Calculated properties

| crystal | space group | case | functional | remark | result | experiment |
|---|---|---|---|---|---|---|
| trigonal Ni-Cu compound Ni2Cu | P-3m1, #164 | ε_biax = +1.5% in the (0001) plane | revTPSS | - | net magnetic moment μ 0.33 Bohr magnetons per atom | - |
| FeIr2Zn | P4/mmm | +3% biaxial strain in the (001) plane, other dimensions held | optB88-vdW | - | electronic density of states near the Fermi level (within about 0.4 eV) 0.854 states/eV per atom; maximum site-projected spin moment 2.604 Bohr magnetons | - |
| LiBa2AgP2 | P-6m2 | - | AM05 | - | K0 49 GPa | - |
| monoclinic H4MnO2Cl2 | C2/m, #12 | uniaxial [001] strain of +1.5% | GGA-PBEsol | not the ground state | mean atomic volume 12.7 A^3/atom | unstrained H4MnO2Cl2 (C2/m): volume = 13.22 Å³/atom (diffraction) |
| monoclinic Ti2AsPSe8 | C2/m, #12 | - | r2SCAN+D3(BJ) | - | shortest Se–neighbor distance in the first coordination shell 2.483 angstrom; d_max from Se to its first coordination shell 2.609 angstrom | - |
| rhombohedral BiSb3S3 | R-3m, #166 | - | rVV10 | - | mean atomic volume 28.0 A^3/atom | - |
| CCl3F3Si | C2/m | at 2 GPa | SevenNet-l3i5+D3(BJ) (machine-learned potential) | - | mean atomic volume 18.2 A^3/atom | CCl3F3Si (C2/m) at ambient pressure: volume = 21.24 Å³/atom (diffraction) |
| chalcostibite copper antimony disulfide | - | uniaxial [010] strain of -2.4% | HSE | - | calculated minimum direct band gap 1.925 eV; energy relative to the unstrained structure 3.385 meV atom⁻¹; uniaxial stress σ (positive in tension) -2.091 GPa | unstrained CuSbS2 (Pnma): smallest direct gap = 1.6 eV (300 K, optical absorption) |
| Pt5Cd | Cmmm | - | r²SCAN | - | crystallographic density Dx 18.99 g/cm³; mean NN distance 2.784 angstrom; cell length a 4.015 angstrom; lattice parameter c 3.936 angstrom; mean distance between the cadmium site and the 12 closest atoms 2.829 angstrom | - |
| gamma-tellurium dioxide | - | - | r²SCAN | - | hole effective mass mh* harmonically averaged over directions 3.532 m0; median optical excitation energy 6.871 eV | - |
| rhombohedral gallium copper sulfide (GaCuS2) | R-3m, #166 | - | HSE | - | crystallographic density Dx 4.234 g/cm³; mean NN distance 2.222 angstrom; cell length a 3.604 angstrom; lattice parameter c 20.65 angstrom; mean distance between the gallium site and the 6 closest atoms 2.451 angstrom | GaCuS2 (chalcopyrite, I-42d): density = 4.35 g/cm³ |
| rhombohedral TiReS3Se | R3m, #160 | - | HSE06+D3(BJ) | - | formation enthalpy -0.90 eV atom⁻¹ | - |
| CH7N7O4 | Pc | +2.4% biaxial strain in the (001) plane | rVV10 | - | energy relative to the unstrained structure 0.529 meV atom⁻¹; mean in-plane normal stress in the tension-positive convention 0.379 GPa | - |
| trigonal copper germanide (CuGe4) | P3121, #152 | - | SevenNet-0 (machine-learned potential) | without LO-TO splitting | highest optical phonon frequency at Γ 197 cm⁻¹ | - |
| orthorhombic Cs2SeS2 | Cmc21, #36 | uniaxial [001] strain of -3% | HSE | - | mean atomic volume 36.0 A^3/atom | - |
| tetragonal Ga2Al4P3Sb3 | P-4m2, #115 | (001) in-plane biaxial strain of -3.6%, no out-of-plane cell relaxation | HSE | - | calculated minimum direct band gap 1.129 eV; hole effective mass mh* harmonically averaged over directions 0.229 m0; energy relative to the unstrained structure 35.16 meV atom⁻¹; mean in-plane normal stress in the tension-positive convention -6.692 GPa | - |